Computed values

According to r²SCAN+D3(BJ)-ATM, the Al5AuPtSr (100) surface [Imm2, orthorhombic] (6.2-Å-thick slab) has a calculated band gap E_g of 0.00 eV.

At the LDA level, Hf2O8TiW [Imm2, orthorhombic] shows a calculated band gap E_g of 0.00 eV.

According to sX-LDA, the Cl6KRb2Rh (11-20) surface [P-3m1, trigonal] (10.5-Å-thick slab) has a calculated band gap E_g of 3.32 eV.

At the N12 level, the Cu5GePt4 (100) surface [P-1, triclinic] (8.5-Å-thick slab) shows a calculated band gap E_g of 0.00 eV.

According to r²SCAN+rVV10, the CoTi (100) surface [Pnma, orthorhombic] (13.0-Å-thick slab) has a calculated band gap E_g of 0.00 eV. When bulk CoTi (Pm-3m) is measured, the band gap is 0 eV (a metal, no gap).

At the r²SCAN level, the BeCdSe2 (010) surface [Pmc2_1, orthorhombic] (13.9-Å-thick slab) shows a calculated band gap E_g of 2.23 eV.

According to LDA, ClLiO2 [P4_2/ncm, tetragonal] has a calculated band gap E_g of 2.53 eV.

At the HSE06 level, the Hf2ScSi2 (100) surface [P4/mbm, tetragonal] (14.0-Å-thick slab) shows a calculated band gap E_g of 0.00 eV.

At the SCAN+rVV10 level, the (110) surface of MgPd8 [I4/mmm] (11.7 Å film) shows a calculated band gap E_g of 0.00 eV.

According to HSE06, the OSr2Te (110) surface [Cmcm, orthorhombic] (12.2-Å-thick slab) has a calculated band gap E_g of 2.47 eV.

According to r²SCAN+SOC, the Nb2S (100) surface [C2/m, monoclinic] (6.8-Å-thick slab) has a calculated band gap E_g of 0.00 eV.

At the PBEsol level, the (100) surface of Ru2ZnO6 [P42/mnm] (9.1 Å film) shows a calculated band gap E_g of 0.00 eV.

According to HSE06, the Al2IrTi (100) surface [I-4m2, tetragonal] (9.7-Å-thick slab) has a calculated band gap E_g of 0.00 eV.

At the HSE03 level, Y3N2 [R-3m] shows a calculated band gap E_g of 0.00 eV.

At the PBEsol level, the BiNa3O4 (010) surface [P2/c, monoclinic] (13.4-Å-thick slab) shows a calculated band gap E_g of 1.02 eV. In the lab, bulk BiNa3O4 (monoclinic, P2/c) shows a band gap of 2.61 eV (powder).

According to HISS, the Ir4MgSc5 (110) surface [P4/mmm, tetragonal] (4.4-Å-thick slab) has a calculated band gap E_g of 0.00 eV.

At the r²SCAN level, gallium(III) fluoride [R-3m, rhombohedral] (remark: doubtful: two programs disagree under PBEsol) shows a calculated band gap E_g of 5.45 eV. Measurements on GaF3 (R-3c) find a band gap of 9.8 eV.

According to sX-LDA, the hafnium diantimonide (101) surface [I4/mcm, tetragonal] (11.3-Å-thick slab) has a calculated band gap E_g of 0.00 eV.

According to sX-LDA, the (010) surface of GaAlBAs3 [Cm] (9.4 Å film) has a calculated band gap E_g of 1.11 eV.

According to rVV10, a sheet of ZrVTe4 [P2/m] (2 layers) has a calculated band gap E_g of 0.00 eV.

At the HSE06 level, At2Cl2Cs2Pb [I4/mmm, tetragonal] shows a calculated band gap E_g of 3.05 eV.

At the HSE06 level, a (110)-cut slab of AgPdSr2 (about 13 Å thick, with lithium in place of the outermost silver) shows a calculated band gap E_g of 0.00 eV.

At the HSE12s level, the Ag4Au3 (010) surface [Immm, orthorhombic] (8.2-Å-thick slab) shows a calculated band gap E_g of 0.00 eV.

According to HSE06, a (001) film of CoPt (about 7 Å thick, with Pd for the outermost Pt) has a calculated band gap E_g of 0.00 eV.

At the PBEsol level, the (010) surface of Pd2Au3In8 [Cmmm] (13.0 Å film) shows a calculated band gap E_g of 0.00 eV.

According to HISS, the Nb6Ta (100) surface [I4/mmm, tetragonal] (6.5-Å-thick slab) has a calculated band gap E_g of 0.00 eV.

According to optB88-vdW, a free-standing 2D crystal of ordered HfS1.5Se0.5 [Pm, monoclinic] (2 layers thick) has a calculated band gap E_g of 0.97 eV.

At the HSE06 level, YRhZnCd3 [R3m] shows a calculated band gap E_g of 0.15 eV.

According to r²SCAN+rVV10+SOC, the Mo5V2 (001) surface [C2/m, monoclinic] (20.4-Å-thick slab) has a calculated band gap E_g of 0.00 eV.

According to HSE06, the BrFOSn2 (110) surface [Cmme, orthorhombic] (5.1-Å-thick slab) has a calculated band gap E_g of 3.43 eV.

At the r²SCAN level, the BaPPd (11-20) surface [P-6m2, hexagonal] (8.3-Å-thick slab) shows a calculated band gap E_g of 0.00 eV.

At the HSE06 level, the AsYZr (100) surface [P4/nmm, tetragonal] (6.1-Å-thick slab) shows a calculated band gap E_g of 0.00 eV.